DFT results

Q: What does DD-RSH-CAM with spin-orbit coupling give for wurtzite-stannite CdCu₂GeS₄ (Pmn2₁) (on the r2SCAN structure)?
A: The calculated min. direct gap is 2.23 eV.
In experiments on it, the band gap is 2.05 eV (orthorhombic wurtzite-like, quoted from earlier experiment).

Task: estimate the optB88-vdW result for In₂Ag₂GeSe₆ (Cc).
Answer: enthalpy of formation -0.3 eV/atom

Q: What does revTPSS give for NaCl-type BaSe?
A: The unit-cell parameter a is 6.632 Å.
Measurements on it find a = 6.6 Å.

Task: estimate the HSEsol result for MoBr₃ (Pmmn).
Answer: calculated min. direct gap 2.68 eV

Q: What does r2SCAN+D3 give for InTlP₂Se₆ (P1̄) (remark: D3 may have made this false)?
A: The enthalpy of formation is -0.4 eV/atom.

Q: What does r2SCANh give for hexagonal La2O3 (P-3m1)?
A: The unit-cell parameter a is 3.929 Å and the cell length c is 6.123 Å.
As measured, it has a = 3.938, c = 6.128 Å (hexagonal A-type).

Task: estimate the r2SCAN0 result for Al₂SrO₄ (P2₁).
Answer: calculated min. direct gap 7.22 eV
In the lab, it shows a band gap of 6.5 eV.

Q: What does r2SCAN meta-GGA give for KOH (P2₁/c)?
A: The atomic volume is 14 Å^3/atom.
As measured, it has a volume of 14.04 Å³/atom (diffraction).

Q: What does DFT-LDA give for BiTlS₂ (R3̄m)?
A: The unit-cell parameter a is 4.052 Å and the cell length c is 21.301 Å.
When it is measured, a = 4.15 Å (rhombohedral).

Q: What does r2SCAN0 give for La₂O₂Te (I4/mmm)?
A: The calculated min. direct gap is 4.01 eV.

Q: What does r2SCAN with spin-orbit coupling give for zinc-blende BeSe (F4̄3m) (on the r2SCAN structure)?
A: The calculated energy gap is 3.0 eV.
In the lab, BeSe (F-43m) shows a band gap of 4.3 eV (adamantine, 300 K).

Q: What does r2SCANh give for benitoite-type TiBaSi₃O₉?
A: The second-order elastic constant C33 is 230 GPa, the second-order elastic constant C44 is 60.9 GPa and the second-order elastic constant C66 is 65.5 GPa.

Task: estimate the r2SCAN+D3 result for rock-salt CaS.
Answer: TO phonon wavenumber at the Brillouin zone centre 237 1/cm
Measurements on it find a zone-centre TO phonon of 229 cm⁻¹.

Task: estimate the AM05 result for β-Nb₃Br₈ (remark: it relaxed far from the starting structure).
Answer: enthalpy of formation -0.9 eV/atom

Task: estimate the r2SCAN meta-GGA result for wurtzite BeO (P63mc) (remark: of the electrons alone, at long wavelengths).
Answer: refraction index 1.72 and birefringence 0.0160
Experimentally, it has a refractive index of 1.72 (hexagonal, at 589 nm) and a size of the birefringence of 0.015 (bromellite, at 589 nm).

Q: What does BEEF-vdW, with its ensemble's spread give for rock-salt RbF?
A: The enthalpy of formation is -2.8 eV/atom.
In the lab, it shows a formation enthalpy of -558 kJ/mol (298 K, thermochemical tables).